First-principles data

ZrSe2I2 [#12] was studied in rVV10, where its mean atomic volume equals 33 Å^3/atom.
Na8Mo2N4SO3 [#1] was studied in HSE06, where its mean atomic volume equals 16 Å^3/atom.
Within r2SCAN, PbGe3Te12 [#139] is found to have a mean atomic volume of 31 Å^3/atom.
Fr3Ag3Sb2 [R-3m] was studied in HSE06, where its mean atomic volume equals 40 Å^3/atom.
KInAu2I4 [#23] was studied in WC, where its mean atomic volume equals 34 Å^3/atom.
Within PBEsol, HfMnIr2 [Fm-3m] is found to have a mean atomic volume of 15 Å^3/atom.
Within PBEsol, La2Pd5PtGa [Cm] is found to have a mean atomic volume of 18 Å^3/atom.
In the lab, Nb (Im-3m) shows a volume of 18.56 Å³/atom (diffraction). Nb [Im-3m] was studied in rSCAN, where its mean atomic volume equals 18 Å^3/atom.